DFT results

FeCoNi intermetallic (space group Amm2), (001) in-plane biaxial strain of -1.5% by GGA-PBEsol -> net magnetic moment μ 1.5 μB/atom; vs measured: unstrained Fe0.3333Co0.3333Ni0.3333 (alloy, Fm-3m): saturation moment per atom 1.7 μB (5 K, SQUID magnetometry)
hafnium niobium chromium nitride (Hf3Nb2Cr3N8) (space group Pm), (100) in-plane biaxial strain of +1.5% by GGA-PBEsol -> net magnetic moment μ 0.4 μB/atom
ordered MgSe0.2Te0.8 (space group R3m) by GGA-PBEsol -> volume 32 Å3/atom
hafnium titanium tungsten nitride (Hf2TiWN4) (space group P2/m) by GGA-PBEsol -> calculated band gap 0.0 eV
3C-SiC, (001) in-plane biaxial strain of +1% by GGA-PBEsol -> strain energy 2.598 meV atom⁻¹, mean biaxial stress (tension positive) 4.163 GPa
magnesium lanthanum scandium oxide (MgLaScO4) (space group I4mm) by SCAN -> electron band mass 0.64 m_0
K (space group Im-3m) by GGA-PBEsol -> C44 2.90 GPa, ν_VRH 0.342; vs measured: C44 1.88 GPa (bcc, single crystal, 295 K, adiabatic), Poisson's ratio 0.35 (bcc)
scandium carbide (ScC2) (space group P6/mmm) by GGA-PBEsol -> density of electronic states g(E) within roughly 0.2 eV on either side of the Fermi level 0.338 states/eV per atom, average band velocity magnitude at EF 6.507 10⁵ m/s, orientationally averaged unscreened plasma frequency 7.231 eV, in-plane Drude plasma frequency 6.879 eV, c-axis Drude plasma frequency 7.888 eV, direction-averaged ρλ 7.005 10⁻¹⁶ Ω m²
Ni2NBr (space group P3m1) by LDA -> C33 177.6 GPa, C44 19.81 GPa, ν_VRH 0.405, polycrystalline P-wave velocity 4.925 km/s, polycrystalline transverse sound velocity 1.970 km/s, Debye characteristic temperature from elastic data 280.2 K
CuCrOS (space group Pm) by GGA-PBE -> max. atomic spin moment ms 3.001 μB
AuAg2Cu2In7 intermetallic (space group P2) by GGA-PBEsol -> density of electronic states g(E) within roughly 0.4 eV on either side of the Fermi level 0.357 states/eV per atom
yttrium gallium aluminum nitride (YGaAlN3) (space group Imm2) by MACE-MPA-0 (machine-learned potential) -> lowest optical-branch frequency at the BZ center (negative for an imaginary mode) -277.5 cm⁻¹